DFT results

Calculations on Heusler YCu2In (#225) with PET-OMAD-S (machine-learned potential) yield an aggregate compressional wave velocity VP of 4.211 km/s, an aggregate shear-wave velocity VS of 2.162 km/s and an elastic Debye temperature θD of 277.9 K.

With WC, we obtain for ThCr2Si2-type BaRu2As2 a theoretical energy gap of 0.00 eV. In the lab, BaRu2As2 (I4/mmm) shows a band gap of 0 eV (a metal, no gap).

With DFT (PBEsol), we obtain for Ga3PAsSb (#8) a formation enthalpy of -0.25 eV atom⁻¹.

With DFT-LDA, we obtain for Rb2CdF6 (#225) a mean atomic volume of 15.3 Å^3/atom.

With BEEF-vdW, we obtain for Hf4CuC2S (#187) a mean density of states in a window of roughly ±0.2 eV centred on EF of 0.594 states/eV per atom.

With evGW@r2SCAN, we obtain for Al4NP3 (#115) a theoretical energy gap of 2.29 eV.

With PET-OMAD-S+D3(BJ) (machine-learned potential), we obtain for wurtzite indium(III) nitride (#186) (+5.4% [1-100]/[11-20] shear strain) a ΔE vs. the undeformed cell of 6.621 meV/atom and a shear stress τ of 2.636 GPa.

With DFT (PBEsol), we obtain for LaNiO4 (#2) (-2% axial strain in the [001] direction) a net magnetization of 0.16 Bohr magnetons per atom.

Calculations on Ti3Ir2Pt (#123) with AM05 yield a mean density of states in a window of roughly ±0.2 eV centred on EF of 1.001 states/eV per atom.

With LDA+U, we obtain for NaErO2 (I41/amd) a largest local spin magnetic moment μ_spin of 2.943 μ_B.

With r2SCAN meta-GGA, we obtain for BaCaCO3F2 (#194) a hole effective mass (harmonic mean over directions) of 1.338 m0.

Calculations on iron mononitride (#139) with HSE03 yield a theoretical energy gap of 0.00 eV.

Calculations on SrMg2PtGe (I4mm) with r2SCAN meta-GGA yield a ρ0λ along c of 10.74 10⁻¹⁶ Ω m².

Calculations on Ca2ScO3 (#71) with DFT (PBEsol) yield a formation enthalpy of -3.00 eV atom⁻¹.

Calculations on sodium bisulfide (#5) with HSE06+BSE yield a binding energy Eb of the lowest-energy direct exciton of 1.186 eV, an energy of the first bright exciton of 3.212 eV and a BSE refractive index at 589 nm of 1.881.

Calculations on K2CoO2F (#164) with DFT (PBEsol) (remark: without LO-TO splitting) yield a highest-frequency Γ mode without LO–TO splitting of 537 cm⁻¹.

With HSE06 hybrid DFT, we obtain for zinc-blende magnesium telluride a theoretical energy gap of 3.26 eV. When it is measured, the band gap is 3.5 eV (quoted in the Experimental column of Table 1).

Calculations on PtSi4C4Sn (P3m1) (+1.5% biaxial strain in the (11-20) plane, other dimensions held) with PET-OMat-S (machine-learned potential) (remark: without LO-TO splitting) yield a highest-frequency Γ mode without LO–TO splitting of 839 cm⁻¹.

With optB86b-vdW, we obtain for LiIrBi2O6 (R3) (-3.6% biaxial strain in the (11-20) plane) a mean density of states in a window of roughly ±0.2 eV centred on EF of 0.486 states/eV per atom.

Calculations on NaIrF6 (#148) with DFT (PBEsol) (remark: doubtful: it relaxed to a cell whose proportions differ from the given one's by over 8%) yield a formation enthalpy of -1.88 eV atom⁻¹.

With DFT-LDA, we obtain for La2CaSnO6 (#148) a theoretical energy gap of 4.24 eV.

With DFT (PBEsol), we obtain for CaZrCl6 (Fm-3m) a Voigt-Reuss-Hill Poisson ratio ν_VRH of 0.321, an aggregate compressional wave velocity VP of 4.700 km/s, an aggregate shear-wave velocity VS of 2.413 km/s and an elastic Debye temperature θD of 247.7 K.

Calculations on PbMgSnSe3 (#44) with revTPSS yield a formation enthalpy of -0.77 eV atom⁻¹.

Calculations on Rb2CaMgF6 (Fm-3m) (at 4.5 GPa) with r2SCAN meta-GGA yield a theoretical energy gap of 8.39 eV.

Calculations on RuPt3 (P4/mmm) with r2SCAN meta-GGA yield an electron-phonon resistivity at 300 K of 10.6 micro-ohm cm.

With PET-OMAD-S (machine-learned potential), we obtain for ZrSnTe (#129) a mean atomic volume of 23.6 Å^3/atom.

Calculations on Ti2Pt2AlSb (#122) with r2SCAN meta-GGA yield a mean atomic volume of 18.8 Å^3/atom.

Calculations on Ge3Si (R3m) with SCAN+rVV10 yield a mean atomic volume of 21.7 Å^3/atom.

With DFT (PBEsol), we obtain for Nb2CuGe (#123) a formation enthalpy of -0.19 eV atom⁻¹.

With r2SCAN+D3(BJ)-ATM, we obtain for CsRbTe (#216) a mean atomic volume of 55.1 Å^3/atom.

With PET-OMat-S (machine-learned potential), we obtain for SrZn2AlSi (#107) a mean atomic volume of 20.3 Å^3/atom.

Calculations on CsIF2 (#194) with HSE06 hybrid DFT yield a formation enthalpy of -1.96 eV atom⁻¹.